With hybrid DFT (HSE06), we obtain for hexagonal Na3P (P63/mmc) a volume of 23 Å^3/atom. Experiment gives it a volume of 23.32 Å³/atom (165 K, diffraction).
With r²SCAN+rVV10, we obtain for CuRu (Pmma) a volume of 13 Å^3/atom.
With SevenNet-0 (machine-learned potential), we obtain for RuSrP (P4/nmm) (biaxially strained by -0.8% in the (001) plane) a volume of 25 Å^3/atom.
Calculations on ZnMgO2 (P-4m2) (biaxially strained by -3% in the (001) plane) with PET-OMat-S (machine-learned potential) yield a volume of 12 Å^3/atom.
Calculations on ZnPdPtSc (I-4m2) with DFT (PBEsol) yield a volume of 15 Å^3/atom.
Calculations on Cd3ZnO4 (R3m) with DFT (PBEsol) yield a volume of 15 Å^3/atom.
Calculations on PdZr2Si2 (C2/m) with PET-OMat-S (machine-learned potential) yield a volume of 17 Å^3/atom.
Calculations on alpha-Sn (Fd-3m) (biaxially strained by -1.2% in the (001) plane) with DFT (r2SCAN) yield a volume of 35 Å^3/atom. In experiments on unstrained Sn (Fd-3m), the volume is 34.19 Å³/atom (diffraction).
With optPBE-vdW, we obtain for Mg4SSe3 (Pm-3m) (under uniaxial strain of +1.6% in the [110] direction) a volume of 20 Å^3/atom.
With DFT (r2SCAN), we obtain for AuPdCaP2 (I-4m2) a volume of 18 Å^3/atom.
With DFT (PBEsol), we obtain for CuAg9 (P4/mmm) a volume of 16 Å^3/atom.
With DFT (r2SCAN), we obtain for VNb3C2Si2 (Pm) a volume of 13 Å^3/atom.
Calculations on CdPb3Se4 (C2/m) (biaxially strained by -2.25% in the (010) plane) with SevenNet-0 (machine-learned potential) yield a volume of 28 Å^3/atom.
Calculations on Al2In6P5As3 (Cm) with DFT (r2SCAN) yield a volume of 25 Å^3/atom.
With DFT (r2SCAN), we obtain for AgLiTe (F-43m) a volume of 23 Å^3/atom.
With DFT (PBEsol), we obtain for CuRhAs (F-43m) a volume of 15 Å^3/atom.
Calculations on AlCoIrTa (R3m) with MACE-MPA-0 (machine-learned potential) yield a volume of 14 Å^3/atom.
Calculations on IrTlCs2Cl6 (Fm-3m) with vdW-DF-cx yield a volume of 29 Å^3/atom.
With PET-OMat-S (machine-learned potential), we obtain for W3Mo (Immm) (biaxially strained by -1% in the (010) plane) a volume of 16 Å^3/atom.
Calculations on HfSn3O8 (Pmmm) with PET-OMAD-S (machine-learned potential) yield a volume of 12 Å^3/atom.
With AM05, we obtain for V2MoO8 (Cmm2) a volume of 13 Å^3/atom. In the lab, it shows a volume of 13.18 Å³/atom (diffraction).
Calculations on CuNiZrSi2 (I-4m2) with MACE-MPA-0 (machine-learned potential) yield a volume of 14 Å^3/atom.
With DFT (r2SCAN), we obtain for VWGeSi3 (Amm2) a volume of 13 Å^3/atom.
Calculations on 8H-ZnS (biaxially strained by -0.8% in the (11-20) plane) with Stillinger-Weber (force field) yield a volume of 20 Å^3/atom. In experiments on unstrained ZnS (8-layer polytype, P63mc), the volume is 19.71 Å³/atom (diffraction).